Computed values

crystal, space group, case, functional, volume [A^3/atom], experiment
C14H10N4O4, "P-1, No. 2", uniaxial [100] strain of -2.4%, r2SCAN+D3(BJ), 10, "unstrained C14H10N4O4 (P-1): volume 10.53 Å³/atom (298 K, diffraction)"